Formula & Symmetry & Case & Theory & Remark & Result & lab value \\
\hline
Y$_3$Ru$_2$Au & P4/mmm, #123 & - & DFT-PBEsol & - & K$_0$ 113 GPa & - \\
Sc$_2$Pt$_4$Cu$_2$B & I4/mmm, #139 & - & DFT-r2SCAN & - & average volume per atom 14.6 Å³/atom & - \\
BeZnSeTe & Pmm2, #25 & +1% [001] uniaxial strain & PET-OMat-S+D3(BJ) (machine-learned potential) & - & average volume per atom 22.2 Å³/atom & - \\
Zn3STe2 & P63mc & - & GW (G0W0 from PBEsol) & - & theoretical lowest direct bandgap 1.185 eV & - \\
MgZnO$_2$ & R3m, #160 & -1% isotropic strain within the (0001) plane & rigid-ion Morse (force field) & - & average volume per atom 11.7 Å³/atom & - \\
Ag$_2$CuPS$_4$ & I$\bar{4}$, #82 & - & DFT-PBEsol & doubtful & mean electronic dielectric constant ε$_∞$ 9.053; direction-averaged lattice contribution to the thermal conductivity at 300 K 0.523 W/(m K); in-plane (⊥ c) lattice thermal conductivity at 300 K 0.575 W/(m K); c-axis κ$_{lat}$ at 300 K 0.419 W/(m K); isotopically pure lattice thermal conductivity κ$_{pure}$ at 300 K, averaged over x, y and z 0.523 W/(m K); directionally averaged long-wavelength refractive index 3.009 & - \\
CsK3Au2BiSb & Pm & - & DFT-PBEsol & doubtful & mean electronic dielectric constant ε$_∞$ 8.407; directionally averaged long-wavelength refractive index 2.900 & - \\
cubic antiperovskite Ca3GeO & Pm-3m & at 4 GPa & DFT-PBEsol & - & average volume per atom 19.3 Å³/atom & Ca3GeO (Pm-3m) at ambient pressure: volume 21.14 Å³/atom (diffraction) \\
Be2CdZn3Te6 & P3m1 & +4.5% shear strain between [1-100] and [11-20] & DFT-PBEsol & without LO-TO splitting & highest-frequency Γ mode without LO–TO splitting 483 1/cm & - \\
alpha-bismuth(III) telluride & - & -3% [11$\bar{2}$0] uniaxial strain & rVV10 & - & energy relative to the unstrained structure 4.710 meV/atom; axial stress under uniaxial loading (tensile positive) -1.404 GPa & - \\
ZrCo5 & F-43m & - & DFT-r2SCAN & - & magnetization M 1.28 μB/atom & - \\
Zr5Sn3O16 & P1 & - & DFT-r2SCAN & - & mean bond length at the Sn site for 7-fold coordination 2.144 Å & - \\
LuSc3S4F4 & I4mm & - & DFT-HSE06 & - & average volume per atom 14.1 Å³/atom & - \\
Ti$_4$TaCo$_3$ & P4/mmm, #123 & -0.8% [110] uniaxial strain & DFT-PBEsol & - & average volume per atom 13.7 Å³/atom & - \\
BaInSb & P3m1 & - & DFT-PBEsol & - & effective mass of electrons 0.28 m_0 & - \\
Cu$_6$SnWSe$_4$S$_4$ & Imm2, #44 & - & PET-MAD-S 1.6 (machine-learned potential) & - & average volume per atom 21.0 Å³/atom & - \\
Ag2Pb2S3 & C2/m & - & PET-OMAD-S (machine-learned potential) & - & average volume per atom 23.8 Å³/atom & - \\
Cs2Na2Mg4AsP3 & I4mm & - & DFT-PBEsol & - & ΔE$_f$ -0.61 eV/atom & - \\
NbTa$_2$MoB$_4$ & Amm2, #38 & - & DFT-PBEsol & - & lowest q = 0 optical phonon frequency ν$_{opt}$ (minus sign if imaginary) 164.2 1/cm; dimensionless electron–phonon coupling λ$_{el}$-ph 0.352; electron mean free path λ (300 K) 9.281 nm & - \\
CaMg$_2$Pd$_2$ & I4/mmm, #139 & - & N12 & - & density of states N(E) averaged over approximately E$_F$ ± 0.4 eV 0.382 states/eV per atom & - \\
Mg2ZnCd3O6 & P1 & - & DFT-HSE06 & - & theoretical band gap 2.24 eV & - \\
Cu$_8$Ge & I4/mmm, #139 & - & SevenNet-0 (machine-learned potential) & - & C44 36.12 GPa; Poisson's ratio from the Hill-averaged bulk and shear moduli 0.402; longitudinal acoustic velocity (polycrystalline average) 4.408 km/s; v$_t$ (polycrystal) 1.781 km/s; θ$_D$ from the mean sound velocity 260.2 K & - \\
Hg$_3$STe$_2$ & Cc, #9 & - & DFT-PBEsol & - & K$_0$ 47 GPa & - \\
Hg2As3Br & C2/c & - & N12-SX & - & theoretical lowest direct bandgap 1.893 eV & - \\
W$_2$GaC & P6$_3$/mmc, #194 & under 6 GPa & MACE-MPA-0 (machine-learned potential) & - & average volume per atom 12.8 Å³/atom & - \\
LiRhSSe & R3m, #160 & - & DFT-PBEsol & - & theoretical lowest direct bandgap 0.685 eV & - \\
ZnInAlO4 & Imma & - & DFT (LDA) & - & theoretical lowest direct bandgap 2.152 eV & - \\
zinc blende silicon carbide & - & - & DFT-HSE06 & - & average volume per atom 10.3 Å³/atom & volume 10.35 Å³/atom (diffraction) \\
AlB$_2$N$_3$ & P3m1, #156 & under 2.5 GPa & LDA (VWN) & - & theoretical band gap 3.01 eV & - \\
Ba4AsCl5 & Immm & - & LAK & doubtful: it includes the strain energy of another functional's geometry & ΔE$_f$ -2.57 eV/atom & - \\
caesium tantalate (CsTaO$_3$) & R$\bar{3}$, #148 & - & TASK & - & effective mass of electrons 7.53 m_0 & - \\
SnS & Cmc21 & -4.5% biaxial strain in the (001) plane & r²SCANh & - & theoretical lowest direct bandgap 1.938 eV & unstrained SnS (orthorhombic, Pnma): smallest direct gap 1.3 eV (approximate) \\